Simulation summary

When Hf4FeZn3 [P4/mmm, #123] (ISPIN = 1) is calculated with HSE12s, the volume is 17.5 Å³ per atom. We ran PBEsol on TiMnFeGa [P-43m, #215] and found that its density of states within about 0.4 eV of the Fermi level is 0.793 states/eV per atom, its spin polarisation near the Fermi level is -70.24 % and its largest spin moment on one atom is 1.714 μB. We ran r2SCAN+rVV10 on CsVSb [P4/nmm] (remark: doubtful: it includes the strain energy of another functional's geometry) and found that its formation energy is -0.20 eV per atom. When CoRuNi16 [C2/m] (on the lattice of CoRuCu16) is calculated with HSE06, the density of states within about 0.4 eV of the Fermi level is 0.300 states/eV per atom, the spin polarisation near the Fermi level is -28.54 % and the largest spin moment on one atom is 2.269 μB. When Au2AlAsSe4 [I-4, #82] is calculated with HSE06, the density is 6.526 g/cm³, the mean distance to the nearest neighbour is 2.487 Å, the lattice constant a is 5.967 Å, the lattice constant c is 11.60 Å and the mean distance from the Al site to its 4 nearest neighbours is 2.411 Å. When ordered Hg0.5Zn0.5S0.5Se0.5 [R3m, #160] is calculated with LDA, the elastic constant C44 is 19.66 GPa, the Poisson's ratio (Hill average) is 0.354, the longitudinal speed of sound in a polycrystal is 3.730 km/s, the transverse speed of sound in a polycrystal is 1.771 km/s and the elastic Debye temperature is 208.3 K. When Cr2N (P-31m) is measured, the volume is 9.97 Å³/atom (diffraction). We ran SevenNet-l3i5 (machine-learned potential) on dichromium nitride [P4_2/mnm, #136] and found that its volume is 10.0 Å³ per atom. We ran PBEsol on TaMnPd6 [P4/mmm, #123] (at 10 gigapascals) and found that its lattice constant a is 3.833 Å, its lattice constant c is 7.647 Å, its density is 12.92 g/cm³ and its mean distance to the nearest neighbour is 2.701 Å.